trigonal Al₂GaPSb₂ (space group #156), on the lattice of GaAl2PAs2 by DFT (LDA) => theoretical band gap 0.00 eV
tetragonal Ge₂NY₄ (space group #139) by PET-OMAD-S (machine-learned potential) => elastic constant C44 36.60 GPa, Poisson's ratio (Hill average) 0.252, longitudinal speed of sound in a polycrystal 5.241 km/s, transverse speed of sound in a polycrystal 3.019 km/s, elastic Debye temperature 355.4 K
monoclinic copper indium ditelluride (space group #8) by HSEsol => volume 29.4 Å³/atom [experimental value: CuInTe2 (I-42d): volume = 29.33 Å³/atom (diffraction)]
triclinic Cl₂I₂PbSr (space group #2) by DD-PBE0 => theoretical smallest direct gap 4.613 eV